First-principles data

r²SCAN predicts that a Sb substitutional on Ta (Sb_Ta) in N1 Nb1 Ta1 (P31m, No. 157) (11.1% Sb) has a lattice constant a of 5.344 Å, a lattice constant c of 4.970 Å, a mean distance from the doped site to its 3 nearest neighbours of 2.476 Å and a change in volume per atom of 1.625 %. Experiment gives BiSBr (Pnma) a band gap of 1.95 eV (experimental value quoted from Springer Materials). PBE+D3 predicts that demicheleite-(Br) (bismuth sulfobromide) (Pnma, No. 62) has a calculated widest gap near the Fermi level of 1.901 eV and a calculated gap between filled and empty levels of 1.901 eV. LDA predicts that the (111) surface of Al (Fm-3m) (11.5 Å film) has a density of states within about 0.2 eV of the Fermi level of 0.425 states/eV per atom. PBE0@PBE gives the Cd1 Mg1 Se2(110) surface (I-42d, No. 122) (4.2 Å film) an electron affinity of 3.0 eV.